Simulation summary

IrIn2 (space group #70) by r2SCAN -> lattice constant a 5.360 Å, lattice constant b 9.895 Å, lattice constant c 18.07 Å, density 11.69 g/cm³, mean distance to the nearest neighbour 2.736 Å, shortest distance from In to its first shell of neighbours 2.703 Å
HfZrCuAgSn4 (space group #25) by r2SCAN -> lattice constant a 4.153 Å, lattice constant b 4.162 Å, lattice constant c 9.572 Å, density 9.193 g/cm³, mean distance to the nearest neighbour 2.859 Å
Ba5Bi2OSe (space group #123) by HSE06 -> lattice constant a 5.199 Å, lattice constant c 12.62 Å, density 5.839 g/cm³, mean distance to the nearest neighbour 3.138 Å
TiMnRuAl (space group #216), tetrahedral magnetic structure by PBEsol -> lattice constant a 5.969 Å, density 7.211 g/cm³, mean distance to the nearest neighbour 2.585 Å
Zr2PdCu (space group #123), uniaxially strained by -1% along [110] by r2SCAN -> lattice constant a 3.317 Å, lattice constant c 6.502 Å, density 8.183 g/cm³, mean distance to the nearest neighbour 2.829 Å, shortest distance from Pd to its first shell of neighbours 2.872 Å, longest distance from Pd to its first shell of neighbours 3.317 Å
potassium biselenite (space group #2) by r2SCAN -> lattice constant a 5.001 Å, lattice constant b 5.720 Å, lattice constant c 6.655 Å, density 3.270 g/cm³, mean distance to the nearest neighbour 1.631 Å
VCoSi (space group Pnma) by r2SCAN -> lattice constant a 5.931 Å, lattice constant b 3.516 Å, lattice constant c 6.771 Å, density 6.489 g/cm³, mean distance to the nearest neighbour 2.316 Å, shortest distance from V to its first shell of neighbours 2.497 Å; vs lab value: a = 5.954, b = 3.596, c = 6.856 Å (293 K, diffraction, on the paper's own axes)
Nb4CoPt3Al4 (space group #6), uniaxially strained by -0.8% along [010] by r2SCAN -> lattice constant a 6.606 Å, lattice constant b 3.738 Å, lattice constant c 7.500 Å, density 10.08 g/cm³, mean distance to the nearest neighbour 2.511 Å, shortest distance from Pt to its first shell of neighbours 2.409 Å
WNi7 (space group Fm-3m), +0.8% uniaxial strain along [111] by PBEsol -> lattice constant a 7.067 Å, density 11.19 g/cm³, mean distance to the nearest neighbour 2.490 Å, shortest distance from W to its first shell of neighbours 2.490 Å, longest distance from W to its first shell of neighbours 2.507 Å, mean transverse strain -0.192 %
VSiC2 (space group #156), uniaxially strained by -0.5% along [11-20] by r2SCAN -> lattice constant a 3.111 Å, lattice constant c 15.61 Å, density 3.935 g/cm³, mean distance to the nearest neighbour 1.898 Å, shortest distance from V to its first shell of neighbours 1.904 Å, longest distance from V to its first shell of neighbours 2.037 Å
B20 CrGe (space group P213), at 6 GPa by PBEsol -> lattice constant a 4.651 Å, density 8.228 g/cm³, mean distance to the nearest neighbour 2.357 Å, shortest distance from Cr to its first shell of neighbours 2.357 Å, longest distance from Cr to its first shell of neighbours 2.853 Å, change in volume -3.118 %; vs lab value: CrGe (FeSi type, P213) at ambient pressure: a = 4.78 Å
SiH3F2NOS (space group #2), at 0.5 GPa by HSE06+D3 -> lattice constant a 5.394 Å, lattice constant b 6.769 Å, lattice constant c 7.265 Å, density 1.840 g/cm³, mean distance to the nearest neighbour 1.470 Å
GeH3Cl (space group Cmc21) by HSE06+D3 -> lattice constant a 7.242 Å, lattice constant b 5.587 Å, lattice constant c 8.396 Å, density 2.172 g/cm³, mean distance to the nearest neighbour 1.651 Å, shortest distance from H to its first shell of neighbours 1.515 Å
C20H17N3O3 (space group #1), at 0.5 GPa by rVV10 -> lattice constant a 5.370 Å, lattice constant b 8.840 Å, lattice constant c 9.232 Å, density 1.456 g/cm³, mean distance to the nearest neighbour 1.146 Å, shortest distance from C to its first shell of neighbours 1.087 Å; vs lab value: C20H17N3O3 (P1): a = 5.707, b = 8.886, c = 9.503 Å (single crystal, 293 K, single-crystal X-ray diffraction, on the paper's own axes)
FeNbF6 (space group #225), at 1.5 GPa by r2SCAN -> lattice constant a 7.954 Å, density 3.467 g/cm³, mean distance to the nearest neighbour 1.984 Å, shortest distance from Fe to its first shell of neighbours 1.995 Å, longest distance from Fe to its first shell of neighbours 1.995 Å, change in volume -1.480 %
zincblende mercury(II) selenide (space group #216) by r2SCAN -> lattice constant a 6.193 Å, density 7.817 g/cm³, mean distance to the nearest neighbour 2.682 Å, shortest distance from Se to its first shell of neighbours 2.682 Å, longest distance from Se to its first shell of neighbours 2.682 Å; vs lab value: a = 6.084 Å (cubic), density 8.266 g/cm³ (tiemannite)
Ti5IrGa2 (space group #139) by r2SCAN -> lattice constant a 4.540 Å, lattice constant c 12.01 Å, density 7.660 g/cm³, mean distance to the nearest neighbour 2.703 Å
NiAl4 (space group #87), (001) plane strained biaxially by -2.4% by r2SCAN -> lattice constant a 5.953 Å, lattice constant c 3.904 Å, density 4.000 g/cm³, mean distance to the nearest neighbour 2.617 Å, shortest distance from Al to its first shell of neighbours 2.617 Å, longest distance from Al to its first shell of neighbours 2.746 Å
InYZn (space group P-62m) by r2SCAN -> lattice constant a 7.241 Å, lattice constant c 4.397 Å, density 6.715 g/cm³, mean distance to the nearest neighbour 2.851 Å
CsLi3Ta4O12 (space group #204) by r2SCAN -> lattice constant a 7.739 Å, density 7.662 g/cm³, mean distance to the nearest neighbour 2.076 Å
SrCaSnO4 (space group #63) by HSE06 -> lattice constant a 5.704 Å, lattice constant b 12.30 Å, lattice constant c 5.705 Å, density 5.150 g/cm³, mean distance to the nearest neighbour 2.104 Å
GeSb6S10 (space group R-3m), at 1 GPa by r2SCAN+rVV10 -> lattice constant a 3.860 Å, lattice constant c 91.51 Å, density 4.741 g/cm³, mean distance to the nearest neighbour 2.683 Å, shortest distance from Ge to its first shell of neighbours 2.692 Å, longest distance from Ge to its first shell of neighbours 2.692 Å
In3GaAs2Sb2 (space group #25), uniaxially strained by +0.5% along [010] by r2SCAN -> lattice constant a 4.389 Å, lattice constant b 4.436 Å, lattice constant c 12.46 Å, density 5.526 g/cm³, mean distance to the nearest neighbour 2.657 Å, shortest distance from As to its first shell of neighbours 2.557 Å
CuAgB2Se4 (space group #82), (001) plane strained biaxially by +1% by HSE06 -> lattice constant a 5.597 Å, lattice constant c 9.290 Å, density 5.808 g/cm³, mean distance to the nearest neighbour 2.196 Å, shortest distance from Cu to its first shell of neighbours 2.497 Å, longest distance from Cu to its first shell of neighbours 2.497 Å
InAlP2 (space group #115) by r2SCAN -> lattice constant a 4.013 Å, lattice constant c 5.689 Å, density 3.693 g/cm³, mean distance to the nearest neighbour 2.425 Å
SrCaNb2O6 (space group Pmn21), +2.25% uniaxial strain along [010] by r2SCAN -> lattice constant a 7.952 Å, lattice constant b 5.798 Å, lattice constant c 5.555 Å, density 5.311 g/cm³, mean distance to the nearest neighbour 2.125 Å, shortest distance from Sr to its first shell of neighbours 2.537 Å
PtPdSe3S (space group #8) by r2SCAN+D3(BJ) -> lattice constant a 11.50 Å, lattice constant b 3.635 Å, lattice constant c 6.307 Å, density 7.307 g/cm³, mean distance to the nearest neighbour 2.452 Å
Zn2VSe4 (space group I-4), +1.2% biaxial strain in the (001) plane by r2SCAN -> lattice constant a 5.642 Å, lattice constant c 10.79 Å, density 4.812 g/cm³, mean distance to the nearest neighbour 2.387 Å, shortest distance from V to its first shell of neighbours 2.357 Å, longest distance from V to its first shell of neighbours 2.357 Å
zinc dioxide (space group #205), uniaxially strained by -1.5% along [111] by HSE06 -> lattice constant a 4.887 Å, density 5.544 g/cm³, mean distance to the nearest neighbour 1.674 Å, shortest distance from Zn to its first shell of neighbours 2.105 Å, longest distance from Zn to its first shell of neighbours 2.114 Å, mean transverse strain 0.449 %; vs lab value: unstrained ZnO2 (Pa-3): density 5.5 g/cm³ (298 K); unstrained ZnO2 (cubic, Pa-3): a = 4.871 Å (X-ray diffraction)
K2NiPbO4 (space group #10), without spin polarization by r2SCAN -> lattice constant a 5.449 Å, lattice constant b 3.456 Å, lattice constant c 6.235 Å, density 6.013 g/cm³, mean distance to the nearest neighbour 2.187 Å
AgFe2SbTe4 (space group #39), (001) plane strained biaxially by +2.4% by PBEsol -> lattice constant a 8.913 Å, lattice constant b 8.991 Å, lattice constant c 11.69 Å, density 6.037 g/cm³, mean distance to the nearest neighbour 2.584 Å, shortest distance from Fe to its first shell of neighbours 2.509 Å
Pt7Sb (space group #225) by r2SCAN -> lattice constant a 7.990 Å, density 19.37 g/cm³, mean distance to the nearest neighbour 2.825 Å